Simulation summary

As measured, unstrained ZrC (Fm-3m) has a shear modulus of 172 GPa (single crystal, 298 K, carbon-deficient, C/Zr 0.89-0.94). As measured, unstrained ZrC (cubic, Fm-3m) has a Young's modulus of 407 GPa (polycrystal, 293 K). Calculations on ZrC (zirconium(IV) carbide) (F-43m, No. 216) (using the SnC cell parameters) with WC yield a G_VRH of 37.31 GPa, a Young's modulus (Voigt–Reuss–Hill average) of 103.5 GPa, an elastic stiffness c11 of 181.8 GPa, an elastic stiffness c12 of 138.2 GPa and an elastic stiffness c44 of 53.47 GPa.
With MACE-MPA-0 (machine-learned potential), we obtain for the Ni-In compound NiIn₃ (Immm, No. 71) a cell volume per atom of 21.7 Å3/atom.
Calculations on SiPb (I-4m2, No. 119) with DFT-r2SCAN yield a cell volume per atom of 24.3 Å3/atom.
Calculations on copper indium scandium oxide (Cu₂InScO₄) (P-31m, No. 162) (+3% uniaxial deformation along [0001]) with CHGNet 0.3.0+D3(BJ) (machine-learned potential) yield an E_strained − E_unstrained of 7.572 meV atom⁻¹ and a uniaxial tensile stress (negative in compression) of 6.349 GPa.
With SevenNet-0 (machine-learned potential), we obtain for Th2Al (I4/mcm) a G_VRH of 16.19 GPa, a Young's modulus (Voigt–Reuss–Hill average) of 45.17 GPa, an elastic stiffness c11 of 96.17 GPa, an elastic stiffness c12 of 71.57 GPa, an elastic stiffness c13 of 55.12 GPa and an elastic stiffness c33 of 92.53 GPa.
With DFT-r2SCAN, we obtain for Ga2AlPAs2 (P3m1) (+0.75% biaxial strain in the (11-20) plane) a cell parameter a of 3.979 Å, a cell parameter along the c axis of 9.773 Å, a D_calc of 4.327 g/cm3, a mean NN distance of 2.417 Å, a smallest first-neighbour distance of gallium of 2.385 Å and a longest Ga bond length in the first coordination shell of 2.461 Å.
With DFT-PBE, we obtain for the Li-Rh-Al compound LiRhAl₂ (Fm-3m, No. 225) (remark: without LO-TO splitting) a highest Γ-point phonon frequency of 442 1/cm.
With rev-vdW-DF2, we obtain for SnPbI4 (P2/m) a cell volume per atom of 41.9 Å3/atom.
With DFT-PBE, we obtain for tungsten niobium silicide (WNbSi₄) (Cmme, No. 67) an electronic density of states near the Fermi level (within about 0.4 eV) of 0.258 states/eV per atom.
Calculations on SnPbSeTe (P4/mmm, No. 123) with DFT-r2SCAN yield a cell volume per atom of 31.3 Å3/atom.
With PET-MAD-S 1.6 (machine-learned potential), we obtain for a sheet of Sn2PtS4Se2 (-1.6% biaxial strain in its plane) a lowest Γ-point phonon frequency excluding acoustic modes (imaginary reported as negative) of 53.18 1/cm.
Calculations on ordered AlP₀.₂₅As₀.₇₅ (Pmm2, No. 25) (under biaxial strain of +3% in the (001) plane) with GFN1-xTB (tight binding) yield a cell volume per atom of 22.0 Å3/atom.
With PBE+D3(BJ), we obtain for hafnium tin selenide (HfSnSe₄) (P-3m1, No. 164) (under biaxial strain of +1.6% in the (0001) plane) (remark: doubtful: the gap is so narrow that the bands may be inverted) an average electron effective mass of 0.38 mₑ.
Calculations on WS₃ (tungsten(VI) sulfide) (P6/mmm, No. 191) with DFT-PBE yield a cell volume per atom of 28.0 Å3/atom.
Experiment gives WSi2 (I4/mmm) a volume of 13.48 Å³/atom (diffraction). With DFT-r2SCAN, we obtain for hexagonal WSi2 (P6222) a cell volume per atom of 13.3 Å3/atom.
With GFN1-xTB (tight binding), we obtain for niobium selenide (Nb₂Se₅) (I4/mmm, No. 139) (pressurized to 2 GPa) (remark: doubtful: it relaxed to a cell whose proportions differ from the given one's by over 8%) an electronic density of states near the Fermi level (within about 0.2 eV) of 0.873 states/eV per atom.